Simulation summary

According to DFT (PBEsol), TaBaSbO<sub>6</sub> (P312) has a computed minimum direct energy gap of 2.792 eV.
According to HSE06+D3(BJ), C<sub>5</sub>H<sub>3</sub>ClN<sub>2</sub>O<sub>2</sub> (P1) (at p = 2 GPa) has a computed minimum direct energy gap of 3.698 eV.
According to HSE06 hybrid DFT, Zn<sub>5</sub>Hg<sub>3</sub>S<sub>5</sub>Se<sub>3</sub> (P3m1) ((0001)-plane biaxial strain: +0.5%) has a computed minimum direct energy gap of 0.748 eV.
At the GW (G0W0 from PBE) level, ZrO2 (P42/nmc) shows a computed minimum direct energy gap of 5.680 eV. Experimentally, ZrO2 (tetragonal, P42/nmc) has a smallest direct gap of 5.87 eV (film, nanostructure, 5 nm layers in Al2O3 nanolaminate, Al2O3 absorption subtracted, optical transmission and reflection).
At the HSE06 hybrid DFT level, Hf<sub>2</sub>Zr<sub>2</sub>S<sub>7</sub>Se (Cm) (at p = 4 GPa) shows a computed minimum direct energy gap of 0.863 eV.
At the HSE03 level, RbCO (I4/mmm) shows a computed minimum direct energy gap of 3.312 eV and a median energy of optical transitions of 10.22 eV.
According to DFT (PBEsol), Al<sub>3</sub>Ga<sub>4</sub>P<sub>2</sub>As<sub>5</sub> (Imm2) (at p = 3 GPa) has a computed minimum direct energy gap of 1.206 eV.
According to revPBE0, C<sub>14</sub>H<sub>10</sub>N<sub>4</sub> (P-1) has a computed minimum direct energy gap of 4.323 eV.
At the LC-ωPBE level, BeCd<sub>3</sub>S<sub>2</sub>Te<sub>2</sub> (Pm) ((001)-plane biaxial strain: +1.5%) shows a computed minimum direct energy gap of 6.082 eV.
At the HSE06+D3 level, Bi<sub>2</sub>OS<sub>2</sub> (P4/nmm) shows a computed minimum direct energy gap of 1.277 eV. Experiment gives it a band gap of 0.99 eV (tetragonal layered, CeOBiS2 type, powder, diffuse reflectance).
According to HSE06 hybrid DFT, InLa<sub>3</sub>Ba<sub>3</sub>O<sub>9</sub> (R3) has a computed minimum direct energy gap of 4.250 eV.
At the N12-SX level, AlVO<sub>4</sub> (aluminum orthovanadate) (I4<sub>1</sub>/amd) shows a computed minimum direct energy gap of 4.616 eV and a median energy of optical transitions of 7.988 eV.
At the optPBE-vdW level, POI<sub>3</sub> (Pmn2<sub>1</sub>) (ε = +1.5% along [001], all other strain components zero) (remark: doubtful: the differences between the cells may be largely numerical noise or rounding) shows a computed minimum direct energy gap of 2.183 eV.
At the GW (G0W0 from PBE) level, Sr<sub>3</sub>V<sub>2</sub>O<sub>8</sub> (strontium orthovanadate) (R-3m) shows a computed minimum direct energy gap of 6.345 eV. Experiment gives it an optical gap of 3.75 eV (powder, diffuse reflectance edge).
At the M05-2X level, C<sub>14</sub>H<sub>30</sub>Cl<sub>2</sub>N<sub>4</sub>O<sub>8</sub> (P1) shows a computed minimum direct energy gap of 8.851 eV.
According to r²SCAN0, Si<sub>13</sub>C (Imm2) has a computed minimum direct energy gap of 1.245 eV.
At the HSEsol level, a sheet of ScGeBiTe<sub>4</sub> (+0.5% in-plane biaxial strain) shows a computed minimum direct energy gap of 1.226 eV and a reciprocal of the direction-averaged inverse hole effective mass of 0.423 m_0.
At the DD-r²SCANH level, CISb (Pmmn) shows a computed minimum direct energy gap of 3.604 eV.
According to HSE12, SnInO<sub>3</sub> (P-31m) (under biaxial strain of -2.4% in the (0001) plane, other dimensions fixed) has a computed minimum direct energy gap of 3.334 eV and a median energy of optical transitions of 8.850 eV.
At the HSE12 level, BaNa<sub>4</sub>As<sub>2</sub> (R-3m) ((10-10)-plane biaxial strain: +3%) shows a computed minimum direct energy gap of 1.198 eV.
At the HSE06 hybrid DFT level, La3Cu3Sb4 (I-43d) (+1.5% biaxial strain in the (110) plane) shows a computed minimum direct energy gap of 0.504 eV and a median energy of optical transitions of 2.581 eV.
According to HSE06 hybrid DFT, davemaoite (monocalcium silicate) (Pm-3m) (at p = 3 GPa) has a computed minimum direct energy gap of 7.119 eV and a reciprocal of the direction-averaged inverse hole effective mass of 0.851 m_0.
At the DSH level, K2NiF4-type Ca2SiO4 (I4/mmm) shows a computed minimum direct energy gap of 8.604 eV.
According to HSE06 hybrid DFT, AlKTe<sub>2</sub> (C2/c) has a computed minimum direct energy gap of 3.122 eV, an isotropic shear modulus μ (Hill approximation) of 6.47 GPa, an aggregate Young's modulus Y (VRH) of 16.41 GPa, an isotropic Poisson ratio (VRH) of 0.269, a polycrystalline longitudinal elastic wave velocity v<sub>l</sub> of 2.407 km s⁻¹ and a v<sub>t</sub> (polycrystal) of 1.354 km s⁻¹.
At the HSE06+D3 level, TlInCl6 (C2) (-3.6% biaxial strain in the (001) plane, other dimensions held) shows a computed minimum direct energy gap of 3.957 eV, a strain energy of 13.08 meV per atom and a mean in-plane stress σ<sub>∥</sub> (positive = tensile) of -2.212 GPa.
At the LAK level, Sr<sub>2</sub>NaKCl<sub>6</sub> (R3) (+0.75% axial strain in the [11-20] direction) shows a computed minimum direct energy gap of 5.816 eV.
At the SCAN0 level, SnCdNa<sub>2</sub>SSe<sub>3</sub> (Cm) shows a computed minimum direct energy gap of 2.954 eV.
At the DFT (PBEsol) level, HfSiC<sub>2</sub> (R3m) (+0.75% axial strain in the [0001] direction) shows a computed minimum direct energy gap of 0.846 eV.
According to r²SCAN+rVV10, tetradymite-type Sb<sub>2</sub>SeTe<sub>2</sub> has a computed minimum direct energy gap of 0.147 eV. When it is measured, the band gap is 0.34 eV (296 K, optical transmission).
According to evGW@r²SCAN, CdB2O4 (I4/m) (-1.2% uniaxial strain along [001]) has a computed minimum direct energy gap of 6.666 eV.
At the HSE06 hybrid DFT level, Sn<sub>2</sub>Pb<sub>3</sub>MgS<sub>6</sub> (P3m1) (under biaxial strain of -1.5% in the (0001) plane, other dimensions fixed) (remark: doubtful: the gap is so narrow that the bands may be crossed or inverted) shows a computed minimum direct energy gap of 0.421 eV.
According to HSE06@PBE, a sheet of Ge3TeSeS4 (on the lattice of Sn3TeSeS4) has a computed minimum direct energy gap of 0.945 eV.